Computed values

CdSiN2 (11-20) in #160, 9.4 Å film by WC (remark: doubtful: it includes the strain energy of another functional's geometry) => surface energy 0.53 J/m2
Al2NP (11-20) in #160, 3.5 Å film by DFT-PBE => ionization energy 5.87 eV
YSc2N3 in #164, neutral missing N atom (VN) (next to 6 Sc), 24-atom cell, from the pure elements by PET-OMat-S (machine-learned potential) => formation energy 3.40 eV
pyrochlore La2Ti2O7 in Fd-3m, Nb substituting for Ti, 1 in 8 by PET-OMat-S (machine-learned potential) => substitution energy 1.02 eV
L12 AgAu3 by DFT-PBE => formation energy -0.05 eV/atom
Ta2NbGe3Si3 in C2, (001) surface, 13.4 Å film by DFT (LDA) => calculated band gap 0.00 eV
ordered In0.8Al0.2P in #8 by DFT-HSE06 => calculated widest gap near the Fermi level 1.749 eV, calculated gap between filled and empty levels 1.749 eV; vs measured: In0.8Al0.2P (P63mc): band gap = 1.8 eV (nanostructure, 300 K, broad cathodoluminescence peak assigned to the shell)
InGa3Se3S in P3m1 by r²SCAN+D3(BJ) => calculated widest gap near the Fermi level 1.220 eV, calculated gap between filled and empty levels 1.220 eV
AuGa (010) in #62, 5.6 Å film by RPBE (remark: doubtful) => density of states within about 0.2 eV of the Fermi level 0.317 states/eV per atom
WSi2 in Immm, In substituting for Si, under -0.5% of biaxial strain in the (100) plane, 1 in 18 by PET-OMAD-S (machine-learned potential) => substitution energy 2.58 eV
ordered Ge0.5Sn0.5O2 in #65, Al atom occupying a Ge lattice site (AlGe), 1 in 4 by DFT-PBE (remark: doubtful: it includes the strain energy of another functional's geometry) => substitution energy -1.98 eV
Zr2PtZn (110) in #99, 9.5 Å film by DFT-PBEsol => surface energy 1.58 J/m2
FeNiTe2 (11-20) in #164, 3.9 Å film by DFT-PBEsol (remark: doubtful) => work function 4.30 eV
ordered Hf0.5Ti0.5SiO4 in #119, N atom occupying an O lattice site (NO) (site 2 of 2), 1 in 24 by vdW-DF-cx => net spin moment of the cell 1 μB, largest spin moment on one atom 0.759 μB
PtCu4 in #71 by DFT-r2SCAN => density of states within about 0.2 eV of the Fermi level 0.341 states/eV per atom
La3Pb7 in Cmmm, (100) surface, 9.5 Å film by DFT (LDA) => surface energy 0.83 J/m2
rock-salt yttrium monoantimonide (110), 10.8 Å film by DFT-PBEsol => work function 4.06 eV
wurtzite mercuric selenide (10-10), 15.1 Å film by DFT-HSE06 => calculated smallest direct gap 0.767 eV; vs measured: bulk HgSe (F-43m): band gap = 0.0 eV (zero-gap material)
RuO2 in P42/mnm, (100) surface, 4.5 Å film by DFT-PBE => work function 5.39 eV; vs measured: RuO2 (P42/mnm): work function = 4.9 eV
orthorhombic calcium dihydride, neutral missing H atom (VH) (4-fold site), 24-atom cell by revPBE (remark: doubtful) => net spin moment of the cell 0.000 μB, largest spin moment on one atom 0.000 μB
GeSi2 in #12, neutral missing Si atom (VSi) (site 3 of 4), 72-atom cell, Ge-rich by DFT-PBEsol (remark: doubtful) => formation energy 2.20 eV
SiGeO4 in C2221 by DFT-PBEsol => static dielectric constant 4.8
NbWTe4 in P-6m2, neutral Nb interstitial, 24-atom cell, from the pure elements by PET-OMAD-S (machine-learned potential) (remark: doubtful: it includes the strain energy of another functional's geometry) => formation energy 1.39 eV
CoCuGe2 (100) in #31, 7.1 Å film by PET-OMat-S (machine-learned potential) => surface energy 1.29 J/m2